First-principles data

crystal & space group & case & method & remark & result & experiment \\
\hline
Al2GaInO6 & Cm & biaxial ε∥ = -3%, (100) plane & GGA-PBE & - & volume per atom 10.9 Å3/atom & - \\
Cu2MgSe2 & P-4m2 & - & LDA & - & heat of formation -0.46 eV/atom & - \\
B2 TiZn & Pm-3m & - & GGA-PBE & - & electronic density of states near the Fermi level (within about 0.4 eV) 0.761 states/eV per atom & - \\
gamma-GaSe & - & biaxial ε∥ = +0.75%, (0001) plane & MACE-MPA-0+D3(BJ) (machine-learned potential) & - & ΔE vs. the undeformed cell 0.920 meV per atom; mean in-plane stress σ∥ (positive = tensile) 0.783 GPa & - \\
Cs2SiF6 & Fm-3m & at the lattice parameters of Cs2GeF6 & GGA-PBEsol & - & average nearest-neighbor distance ⟨dNN⟩ 2.043 Å; average Si-site bond length (6 nearest neighbors) 1.711 Å & - \\
delta-TaN & - & - & SevenNet-l3i5 (machine-learned potential) & - & volume per atom 10.8 Å3/atom & TaN (P6/mmm): volume = 11.31 Å³/atom (diffraction) \\
zinc-blende CdTe & F-43m & +1.2% uniaxial strain along [001] & rSCAN & - & volume per atom 35.4 Å3/atom & unstrained CdTe (F-43m): volume = 34.01 Å³/atom (diffraction) \\
Hf2YKO6 & P4/mmm & - & r²SCAN & - & mass per unit volume 7.227 g cm⁻³; average nearest-neighbor distance ⟨dNN⟩ 2.184 Å; unit cell dimension a 4.044 Å; lattice constant c 8.164 Å; average Y-site bond length (12 nearest neighbors) 2.721 Å & - \\
NbScCa2O6 & Pmm2 & - & GGA-PBEsol & - & heat of formation -3.11 eV/atom & - \\
SnPtSe4 & - & sheet & HSE06@PBE & - & EA 4.45 eV & - \\
TaSbO5 & I4mm & at 4.5 GPa & GGA-PBE & - & unit cell dimension a 5.299 Å; lattice constant c 9.035 Å; mass per unit volume 5.010 g cm⁻³; average nearest-neighbor distance ⟨dNN⟩ 1.887 Å; shortest bond length from Ta to its first coordination sphere 1.844 Å; maximum distance from Ta to its first-shell neighbors 1.921 Å & - \\
wurtzite GaP & P63mc & - & r²SCAN & doubtful: it includes the strain energy of another functional's geometry & energy relative to zinc blende 9.43 meV per atom & - \\
ZnCuMgO3 & P3m1 & at the lattice parameters of MgCdZnO3 & GGA-PBEsol & - & elastic tensor component C13 35.07 GPa; elastic tensor component C33 124.9 GPa; elastic tensor component C44 33.59 GPa; maximum atom-resolved spin moment 0.450 Bohr magnetons & - \\
monoclinic KO3Cl & - & - & rSCAN & - & calculated lowest direct band-gap energy E_dir 6.042 eV & band gap = 8.0 eV (reflection and photoemission yield spectra) \\
Al3Ga3Pd4La2 & P6/mmm & biaxial ε∥ = +1%, (10-10) plane & GGA-PBEsol & - & volume per atom 18.3 Å3/atom & - \\
AlGa2InO6 & Cm & biaxial ε∥ = -1.6%, (001) plane & GGA-PBE & doubtful & directionally averaged hole effective mass (harmonic mean) 5.186 m_e & - \\
AgCuSn & I4mm & - & r²SCAN & - & unit cell dimension a 3.564 Å; lattice constant c 8.393 Å; mass per unit volume 9.039 g cm⁻³; average nearest-neighbor distance ⟨dNN⟩ 2.757 Å; shortest bond length from Sn to its first coordination sphere 2.739 Å; maximum distance from Sn to its first-shell neighbors 2.911 Å & - \\
Mn2PtPd & Pmmm & +3.6% uniaxial strain along [100] & GGA-PBEsol & - & unit cell dimension a 2.855 Å; cell length b 3.569 Å; lattice constant c 5.552 Å; mass per unit volume 12.07 g cm⁻³; average nearest-neighbor distance ⟨dNN⟩ 2.672 Å; shortest bond length from Pt to its first coordination sphere 2.669 Å & - \\
NiPtK4H4 & P4/mmm & - & AM05 & doubtful: it includes the strain energy of another functional's geometry & heat of formation -0.07 eV/atom & - \\
Ti2MoWFe8 & P3m1 & - & PET-OMat-S (machine-learned potential) & - & volume per atom 12.3 Å3/atom & - \\
Hf2AlTiC4 & Pmmm & -0.5% uniaxial strain along [100] & LDA & - & volume per atom 11.0 Å3/atom & - \\
Ge2Si3 & R3m & - & GGA-PBE & - & calculated VBM–CBM gap 0.57 eV & - \\
In2GaAl2P5 & Cm & -3% biaxial strain in the (010) plane, other dimensions held & GGA-PBE & - & average nearest-neighbor distance ⟨dNN⟩ 2.368 Å; shortest bond length from P to its first coordination sphere 2.324 Å; maximum distance from P to its first-shell neighbors 2.517 Å & - \\
Sc2GaN3 & P3m1 & - & MACE-MPA-0 (machine-learned potential) & - & heat of formation -1.27 eV/atom & - \\
PdSr2TeO6 & I4/m & at the lattice parameters of Sr2NiTeO6 & GGA-PBEsol & - & average nearest-neighbor distance ⟨dNN⟩ 2.072 Å; average Pd-site bond length (6 nearest neighbors) 2.057 Å & - \\
SnAl2CdO6 & P-3m1 & - & PBE0 & - & calculated VBM–CBM gap 1.13 eV & - \\
WMoS4 & Pmma & at 1 GPa & GFN1-xTB (tight binding) & - & volume per atom 17.0 Å3/atom & - \\
BiSbS3 & Immm & at 2 GPa & r²SCAN+D3(BJ) & - & maximum distance from S to its first-shell neighbors 2.826 Å; ΔV/V -4.575 % & - \\
rutile GeO2 & P42/mnm & - & HSE & - & calculated lowest direct band-gap energy E_dir 3.533 eV & band gap = 4.68 eV (rutile) \\
CuNi2O3 & P-3m1 & - & GGA-PBE & - & volume per atom 9.4 Å3/atom & - \\
MgAg2Al & Fm-3m & - & vdW-DF-C09 & - & volume per atom 16.9 Å3/atom & - \\
ZnHgSSe & Pmm2 & - & LDA & doubtful: the gap is so narrow that the bands may be crossed or inverted & calculated lowest direct band-gap energy E_dir 0.025 eV & - \\